Computed values

| Crystal | Symmetry | Case | Method | Remark | Result | expt. |
|---|---|---|---|---|---|---|
| ZnO | P42/mnm | (100) surface, 5.5 Å film | PBEsol | - | ionization energy 5.45 eV | ZnO (P63mc): ionisation energy = 7.82 eV (photothreshold) |
| ZnSiN2 | R-3m | (11-20) surface, 5.6 Å film | LDA | doubtful: it includes the strain energy of another functional's geometry | surface formation energy 2.32 J m-2 | - |
| Pd2S3Te | Pc | - | PET-MAD-S 1.6 (machine-learned potential) | doubtful: it relaxed to a cell whose proportions differ from the given one's by over 8% | θD from the mean sound velocity 226.3 K | - |
| AlAsGaP | Pm | - | GFN1-xTB (tight binding) | - | ΔH_mix relative to GaAlAs2 (Pmn21) and GaAlP2 (Pmn21) -24.78 meV/atom | - |
| Ga2SbBi | R3m | (11-20) surface, 11.2 Å film | PBE+D3 | - | electron affinity χ 4.15 eV | - |
| BeP2Si(11-20) | R3m | thickness t = 5.4 Å | PBEsol | - | nearest-neighbor distance averaged over all atoms 2.147 angstrom; vertical distance between the film's topmost and bottommost nuclei 4.075 angstrom; shortest nearest-neighbor distance 2.085 angstrom | - |
| Pb2Se3Sn4Te3 | P2/m | Bi-on-Pb substitution (Bi_Pb) (next to 2 Se and 4 Te), 1 of 4 replaced | PBEsol | - | substitution energy E_sub 0.77 eV | - |
| HgNa2O2(100) | I4/mmm | thickness t = 6.9 Å | MACE-MPA-0 (machine-learned potential) | - | surface formation energy 0.47 J m-2 | - |
| KBiS2 | R-3m | (11-20) surface, 6.1 Å film | PBE0@PBE | - | calculated bandgap 2.04 eV | bulk KBiS2 (R-3m): band gap = 1.55 eV (powder, diffuse reflectance) |
| NbRu2Ti(110) | Fm-3m | thickness t = 6.6 Å | PBEsol | - | vacuum work function 4.59 eV | - |
| MgZn2Te3 | Imm2 | (100) surface, 8.7 Å film | WC | doubtful: it includes the strain energy of another functional's geometry | surface formation energy 0.38 J m-2 | - |
| fcc Th(110) | - | thickness t = 8.8 Å | r2SCAN | - | vacuum work function 2.86 eV | Th (Fm-3m): work function = 3.46 eV |
| O4SiSn(010) | Cmmm | thickness t = 9.7 Å | PBE0@PBE | - | calculated bandgap 3.78 eV | - |
| Ge2Si2TiZr(100) | C2 | thickness t = 8.7 Å | r2SCAN | - | nearest-neighbor distance averaged over all atoms 2.567 angstrom; vertical distance between the film's topmost and bottommost nuclei 6.772 angstrom; shortest nearest-neighbor distance 2.477 angstrom | - |
| Al4BP5 | Cm | - | r2SCAN | - | crystal density 2.449 g cm⁻³; nearest-neighbor distance averaged over all atoms 2.219 angstrom; a-axis lattice constant 12.39 angstrom; b lattice parameter 3.718 angstrom; unit-cell edge length c 9.197 angstrom; conventional unit-cell parameter β 118.8 deg | - |
| AlGa6In4N12Sc | Cm | - | mBJ | - | calculated bandgap 1.63 eV | - |
| Al2B2GaP5 | R3m | - | PET-MAD-S 1.6 (machine-learned potential) | - | E_f -0.33 eV/atom | - |
| GaInO3 | R32 | Zn-on-In substitution (Zn_In), 1 of 8 replaced | PBEsol | - | a-axis lattice constant 5.260 angstrom; unit-cell edge length c 13.88 angstrom; mean distance between the dopant and its 6 nearest neighbours 2.137 angstrom; volume change per atom -1.137 % | - |
| Mg3O4Zn(110) | P4/mmm | thickness t = 4.3 Å | PBE+D3(BJ) | - | ionization energy 4.90 eV | - |
| InSe | R3m | two-dimensional (2D) nanosheet, 3-layer stack | HSE06@PBE | - | ionization energy 5.81 eV | - |
| MnTe2(001) | Fd-3m | thickness t = 5.5 Å | PBE | - | vacuum work function 4.93 eV | - |
| MoS2Se2W | P-6m2 | neutral Mo-on-W antisite (Mo_W), 24 atoms/cell | PBE+D3(BJ) | - | mean radial shift ⟨Δr⟩ of the defect's first neighbours (negative if inward) -0.004 angstrom; displacement d_max of the most displaced host atom 0.005 angstrom | - |
| CNTaTi(11-20) | R3m | thickness t = 6.1 Å | BLYP | - | vacuum work function 3.20 eV | - |
| HfZrS4 | C2/m | - | r2SCAN+D3(BJ) | - | a-axis lattice constant 13.29 angstrom; b lattice parameter 3.645 angstrom; unit-cell edge length c 6.313 angstrom; conventional unit-cell parameter β 118.3 deg | - |
| AlO3Sc | R32 | Mg-on-Al substitution (Mg_Al), 12.5% Mg doping | PBEsol | - | calculated max. energy gap near EF 4.295 eV; calculated HOMO-LUMO gap 0.000 eV | - |
| AlAs2Ga | - | (11-20)-cut slab, ≈10-Å-thick layer, film plane {110} in the underlying cubic frame, outermost As exchanged for Sb | PBE | - | ionization energy 4.60 eV | - |
| Mo(110) | - | thickness t = 11.1 Å | r2SCAN | - | surface formation energy 3.02 J m-2 | Mo (Im-3m): mean surface energy = 1.96 J/m² (at melting point) |
| GaSe | - | two-dimensional (2D) nanosheet | PBE | - | E_f -0.58 eV/atom | - |
| AlInS3 | R-3 | - | PBEsol | - | calculated max. energy gap near EF 1.185 eV; calculated HOMO-LUMO gap 1.185 eV | - |
| Al5Zn2 | C2/m | Ni-on-Zn substitution (Ni_Zn), 1 of 10 replaced | PBE | - | a-axis lattice constant 9.535 angstrom; b lattice parameter 2.832 angstrom; unit-cell edge length c 8.333 angstrom; mean distance between the dopant and its 12 nearest neighbours 2.751 angstrom; volume change per atom -1.672 % | - |
| orthorhombic KNbO3 | - | - | PBE | - | a-axis lattice constant 3.982 angstrom; b lattice parameter 5.794 angstrom; unit-cell edge length c 5.831 angstrom; crystal density 4.443 g cm⁻³; nearest-neighbor distance averaged over all atoms 2.074 angstrom; average distance between Nb and its 6 nearest neighbours 2.042 angstrom | a = 4.007 Å (perovskite, on the paper's own axes), density = 4.59 g/cm³ (298 K) |
| wurtzite CSi | - | Sb-on-Si substitution (Sb_Si), doped with 25% antimony and biaxially strained by -0.75% in the (0001) plane | PBEsol | - | net spin magnetic moment per cell 0.993 Bohr magnetons; largest atomic spin magnetic moment 0.202 Bohr magnetons | - |